Q: What does r²SCAN+D4 give for SiTeSe in P21/c?
A: The theoretical direct band gap is 2.05 eV.

Q: What does HSE06 hybrid DFT give for BiCuO2 in P21/m?
A: The theoretical direct band gap is 2.17 eV.

Q: What does HSE06 hybrid DFT give for CdGeN2 in I-42d?
A: The theoretical direct band gap is 2.05 eV, the mass per unit volume is 6.81 g/cm^3 and the E_hull (compound itself excluded from the hull) is 72 meV/atom.

Task: estimate the r²SCAN+rVV10 result for NO3Rb2SrTa in Pc.
Answer: theoretical direct band gap 3.22 eV

Q: What does HSE06 hybrid DFT give for Ge2MoN4 in R3m?
A: The theoretical direct band gap is 2.05 eV and the theoretical energy gap including spin-orbit interaction is 1.28 eV.

Task: estimate the HSE06 hybrid DFT result for Cu2Pb6S6Se2Sr in P1.
Answer: theoretical direct band gap 1.64 eV

Q: What does r²SCAN+U+rVV10 give for TiO(NO3)2 in P31?
A: The theoretical direct band gap is 2.44 eV.

Task: estimate the HSE06 hybrid DFT result for AlLaLiMgN3 in C2/m.
Answer: theoretical direct band gap 3.20 eV and mass per unit volume 4.40 g/cm^3

Q: What does HSE06 hybrid DFT give for AlCrO5Sr2 in Ima2?
A: The theoretical direct band gap is 4.18 eV.

Q: What does HSE06 hybrid DFT give for CdMgS2 in R-3m?
A: The theoretical direct band gap is 2.64 eV and the theoretical energy gap including spin-orbit interaction is 2.40 eV.

Q: What does HSE06 hybrid DFT give for Ge7P6Zn3 in I-43m?
A: The theoretical direct band gap is 1.32 eV, the mass per unit volume is 4.43 g/cm^3 and the E_hull (compound itself excluded from the hull) is 7 meV/atom.

Task: estimate the HSE06 hybrid DFT result for Cl3La in Cmcm.
Answer: theoretical direct band gap 5.14 eV
In experiments on Cl3La (P63/m), the band gap is 7.0 eV.

Task: estimate the HSE06 hybrid DFT result for Ba2Be2HfO6 in R-3m.
Answer: theoretical direct band gap 6.31 eV

Q: What does HSE06 hybrid DFT give for FHMg9O11Zn2 in R-3m?
A: The theoretical direct band gap is 4.38 eV.

Q: What does HSE06 hybrid DFT give for MgZnO2 in Fd-3m?
A: The theoretical direct band gap is 4.67 eV and the mass per unit volume is 5.31 g/cm^3.
As measured, MgZnO2 (alloy, P63mc) has a band gap of 4.5 eV (film).

Q: What does HSE06 hybrid DFT give for CsO4Tc in Pnma?
A: The theoretical direct band gap is 5.06 eV.

Task: estimate the HSE06 hybrid DFT result for Al2Te3 in I-42d.
Answer: theoretical direct band gap 3.12 eV and theoretical energy gap including spin-orbit interaction 3.03 eV
In the lab, Al2Te3 (hexagonal, P63mc) shows a band gap of 2.3 eV. In the lab, Al2Te3 (phase not stated) shows a band gap of 2.4 eV.

Q: What does HSE06 hybrid DFT give for CsAuGa2S4 in P2/m?
A: The theoretical direct band gap is 4.05 eV and the theoretical energy gap including spin-orbit interaction is 3.90 eV.

Task: estimate the HSE06 hybrid DFT result for H6K2Ru in Fm-3m.
Answer: theoretical direct band gap 2.62 eV

Task: estimate the HSE06 hybrid DFT result for Y2Se3 in Ia-3.
Answer: theoretical direct band gap 2.66 eV and theoretical energy gap including spin-orbit interaction 2.55 eV

Task: estimate the HSE06 hybrid DFT result for Ca3FeO13RbTa3 in P21.
Answer: theoretical direct band gap 2.23 eV

Task: estimate the HSE06 hybrid DFT result for alpha-GaO(OH) in Pnma.
Answer: theoretical direct band gap 5.24 eV
In the lab, GaO(OH) (α, orthorhombic, Pnma) shows an optical gap of 5.27 eV (direct allowed, sol-gel film on quartz annealed at 300 C, UV-VIS absorption).

Q: What does HSE06 hybrid DFT give for Ge2Sb2O9 in C2/c?
A: The theoretical direct band gap is 2.76 eV.

Q: What does HSE06 hybrid DFT give for In2N12Sn5Zn5 in Cm?
A: The theoretical direct band gap is 0.60 eV and the theoretical energy gap including spin-orbit interaction is 0.61 eV.

Task: estimate the HSE06 hybrid DFT result for H-type La2Si2O7 in P-1.
Answer: theoretical direct band gap 6.64 eV, mass per unit volume 4.98 g/cm^3 and E_hull (compound itself excluded from the hull) 20 meV/atom
In experiments on La2Si2O7 (monoclinic, P21/c), the density is 4.85 g/cm³.

Q: What does HSE06 hybrid DFT give for AlCaNaO6Te in R3?
A: The theoretical direct band gap is 4.29 eV, the mass per unit volume is 4.90 g/cm^3 and the E_hull (compound itself excluded from the hull) is 59 meV/atom.

Q: What does HSE06 hybrid DFT give for O7Re2 in Cmc21?
A: The theoretical direct band gap is 3.36 eV.

Task: estimate the r²SCAN+U result for Na4Mn11O24 in P1.
Answer: theoretical direct band gap 1.19 eV

Q: What does HSE06 hybrid DFT give for AgNbO3 in R3c?
A: The theoretical direct band gap is 3.77 eV, the theoretical energy gap including spin-orbit interaction is 3.62 eV, the mass per unit volume is 6.72 g/cm^3 and the E_hull (compound itself excluded from the hull) is 42 meV/atom.
In the lab, AgNbO3 (Pbcm) shows a band gap of 2.8 eV (polycrystal, UV-vis absorption). In the lab, AgNbO3 (phase not stated) shows a band gap of 2.7 eV and a density of 6.8 g/cm³ (theoretical (X-ray) density).

Q: What does HSE06 hybrid DFT give for BO4V in I-4?
A: The theoretical direct band gap is 4.63 eV, the mass per unit volume is 2.38 g/cm^3 and the E_hull (compound itself excluded from the hull) is -8 meV/atom.

Q: What does HSE06 hybrid DFT give for AlHf3NiPt2SbSn in Imm2?
A: The theoretical direct band gap is 1.04 eV and the theoretical energy gap including spin-orbit interaction is 0.78 eV.

Q: What does HSE06 hybrid DFT give for CrGd2O8Si in I-4m2?
A: The theoretical direct band gap is 2.30 eV.